NiSnF6 (R-3, rhombohedral), at 2.5 GPa by r2SCAN+rVV10 => net spin moment 0.25 μB/atom
SrVO2 (C2/m) by HSE06 => net spin moment 0.00 μB/atom
FeC2N2S2 (P-1) by LDA => net spin moment 0.00 μB/atom
GdScO2 (R-3m, rhombohedral), on the lattice of LuScO2 by HSE06 => net spin moment 1.75 μB/atom
MnFe2Ga (Fm-3m), on the lattice of MnFe2Si by HLE17 => net spin moment 1.83 μB/atom
ZrWCoSi2 (I-4m2, tetragonal), +3% biaxial strain in the (110) plane by PBEsol => net spin moment 0.27 μB/atom
dinickel silicide (Ni2Si) (Fm-3m, cubic), on the lattice of Ir2Si by PBEsol => net spin moment 0.00 μB/atom
BaSr2NiS4 (C2/c, monoclinic) by r2SCAN (remark: not the ground state) => net spin moment 0.25 μB/atom
CrTiAs2 (P-3m1), on the lattice of CrHfAs2 by optPBE-vdW => net spin moment 0.00 μB/atom
MgFePt2 (P4/mmm, tetragonal), +1% biaxial strain in the (001) plane by rVV10 => net spin moment 0.88 μB/atom
iron monoaluminide (FeAl) (Imma, orthorhombic), +3% biaxial strain in the (001) plane, other dimensions held by r2SCAN => net spin moment 1.15 μB/atom
MoCuAl2 (P4/mmm, tetragonal) by PBEsol+SOC => net spin moment 0.07 μB/atom
PdNi2Ga (P4/mmm, tetragonal), +1.6% biaxial strain in the (110) plane by r2SCAN+SOC => net spin moment 0.23 μB/atom
Hf2Co4AgAu (I4/mmm, tetragonal) by rSCAN => net spin moment 0.23 μB/atom
MgTiNi2 (Fm-3m, cubic), on the lattice of MgZrNi2 by r2SCAN => net spin moment 0.00 μB/atom
Au4Ni3 (I4/mmm, tetragonal) by PBEsol => net spin moment 0.13 μB/atom
L12 FePt3, -1.5% uniaxial strain along [110] by r2SCAN+SOC (remark: not the ground state) => net spin moment 1.15 μB/atom [measured: unstrained FePt3 (disordered, Fm-3m): saturation moment per atom 1 μB (disordered by plastic deformation, 24.9 at.% Fe)]
NiV (Pm-3m, cubic), on the lattice of MoV by LDA => net spin moment 0.64 μB/atom
Fe3MnB2 (Fmm2) by HISS => net spin moment 2.00 μB/atom
In2MnZnF6 (Fm-3m), +2% biaxial strain in the (110) plane, other dimensions held by r2SCAN => net spin moment 0.50 μB/atom
Co2B (C2/m) by AM05 => net spin moment 0.61 μB/atom [measured: Co2B (I4/mcm): saturation moment per atom 0.5222 μB (single crystal, easy-axis spontaneous magnetization from Arrott-Belov plots)]
CdHgVO4 (Cm) by mTASK => net spin moment 0.14 μB/atom
BaFeO3 (Pm-3m, cubic), -2.25% biaxial strain in the (001) plane, other dimensions held by BEEF-vdW => net spin moment 0.70 μB/atom [measured: unstrained BaFeO3 (cubic perovskite, Pm-3m): saturation moment per atom 0.7 μB (powder, in a saturating field, magnetisation)]
europium dicarbide (EuC2) (I4/mmm, tetragonal) by PBEsol => net spin moment 2.24 μB/atom [measured: EuC2 (C2/c): saturation moment per atom 2.233 μB (ceramic, 2.5 K, vibrating sample magnetometry up to 14 T)]